ZrRuSi (P-62m) by DFT (PBE) -> volume 16 Å³ per atom; vs measured: volume 15.78 Å³/atom (diffraction)